DFT results

We ran HISS on a Ga<sub>5</sub>Zr<sub>3</sub>(110) slab (#63) (11.0 Å thick) and found that its density of states within about 0.2 eV of the Fermi energy is 0.439 states/eV per atom.

When the (101) surface of CaNi2Cu4 (I4/mmm) (7.6 Å film) is calculated with vdW-DF-cx, the density of states within about 0.2 eV of the Fermi energy is 0.612 states/eV per atom.

When a (10-10) film of MgZrAl (about 14 Å thick (on the ordered crystal's own axes), with Ga for the outermost Al) is calculated with PBEsol (remark: doubtful: the average over energy may be far from the value at the Fermi level itself, and can even change the other way), the density of states within about 0.2 eV of the Fermi energy is 0.812 states/eV per atom.

We ran r2SCAN on AuV<sub>4</sub>AsN<sub>2</sub> (#187) and found that its density of states within about 0.2 eV of the Fermi energy is 0.765 states/eV per atom.

We ran PBEsol+U on NdPt (Cmcm) and found that its density of states within about 0.2 eV of the Fermi energy is 0.698 states/eV per atom, its Fermi-surface average of v<sub>F</sub> is 5.193 10⁵ m/s, its spin polarization around the Fermi energy is 11.41 % and its largest single-site spin moment (m<sub>max</sub>) is 2.899 μ_B. In the lab, it shows an ordered moment of 2.34 μB (polycrystal, for Nd, 4.2 K, neutron diffraction).

We ran rev-vdW-DF2 on a CuPtZr<sub>4</sub>(100) slab (#97) (13.3 Å thick) and found that its density of states within about 0.2 eV of the Fermi energy is 1.103 states/eV per atom.

When the (110) surface of MnFe2PdNi2 (P4mm) (5.5 Å film) is calculated with PBEsol, the density of states within about 0.2 eV of the Fermi energy is 0.839 states/eV per atom, the spin polarization around the Fermi energy is -51.64 % and the largest single-site spin moment (m<sub>max</sub>) is 3.990 μ_B.

We ran SG4 on a CrMo<sub>4</sub>W<sub>4</sub>(010) slab (#69) (4.7 Å thick) and found that its density of states within about 0.2 eV of the Fermi energy is 0.955 states/eV per atom.

When a NbYN<sub>2</sub>(100) slab (#62) (11.2 Å thick) is calculated with r2SCAN, the density of states within about 0.2 eV of the Fermi energy is 0.336 states/eV per atom.

We ran PBEsol on an Au<sub>8</sub>Ir(110) slab (#139) (6.1 Å thick) and found that its density of states within about 0.2 eV of the Fermi energy is 0.646 states/eV per atom.

We ran r2SCAN on a (001) surface slab of ZnPdYb (thickness ~8 Å, La replacing the outermost Yb atoms) and found that its density of states within about 0.2 eV of the Fermi energy is 0.524 states/eV per atom.

When La5RuSe4 (I4/m) is calculated with PBEsol, the density of states within about 0.2 eV of the Fermi energy is 0.929 states/eV per atom.

We ran r2SCAN on V5Mo3 (P4/mmm) and found that its density of states within about 0.2 eV of the Fermi energy is 1.040 states/eV per atom.

When an AlIn<sub>2</sub>Zr<sub>3</sub>(110) slab (#123) (6.5 Å thick) is calculated with PBEsol, the density of states within about 0.2 eV of the Fermi energy is 1.103 states/eV per atom.

We ran HSE06 on the (10-10) surface of TaV2 (P63/mmc) (13.1 Å film) and found that its density of states within about 0.2 eV of the Fermi energy is 0.515 states/eV per atom.

When a (010) surface slab of Hf<sub>2</sub>S<sub>3</sub> (with a thickness of about 11 Å) is calculated with vdW-DF3-opt2, the density of states within about 0.2 eV of the Fermi energy is 0.422 states/eV per atom.